First-principles data

r2SCAN meta-GGA run on YCu4Au (F-43m), (100) surface plane, outermost layer half a layer of Au, subsurface 2 Cu finished: perpendicular relaxation of the outermost gold atoms away from the slab's central plane = -0.34 Å
r2SCAN meta-GGA run on Ba6Ag3Au (P21/m) finished: shortest Ag–Ag bond length = 2.83 Å, nearest-neighbour bond length d(Ag–Au) = 3.15 Å, nearest-neighbour bond length d(Ba–Au) = 3.35 Å, nearest-neighbour bond length d(Ba–Ag) = 3.37 Å
r2SCAN meta-GGA run on CaCu5-type LaCo5 finished: volume per atom = 15 Å3/atom [measured: volume 14.96 Å³/atom (diffraction)]
r2SCAN meta-GGA run on Si3N4 (P6_3/m), Ag_{i} migration, β-phase, neutral, unpaired electrons: 1 finished: ΔEm ([0 0 1] direction) = 0.09 eV
HSE06 hybrid DFT run on 3C-SiC, interstitial nickel (Ni_{i}) (remark: further charges may be stable) finished: (+1/0) thermodynamic transition level above the valence band edge = 0.66 eV, (+1/0) thermodynamic transition level below the conduction band edge = 1.57 eV
r2SCAN meta-GGA run on Al2AsP (P-4m2), (001) surface plane, outermost layer half a layer of Al, subsurface As, from the bulk band edges finished: EA = 3.9 eV
r2SCAN+rVV10 on a learned potential's paths run on Zn2(TeO3)Br2 (Pccn), Zn_{i} migration, ion charge: 2, path: the easiest finished: migration barrier Em = 0.72 eV
r2SCAN meta-GGA run on ErNi4B (P6/mmm), (0001) surface plane, outermost layer 3 Ni, subsurface ErB2 finished: electron work function = 4.9 eV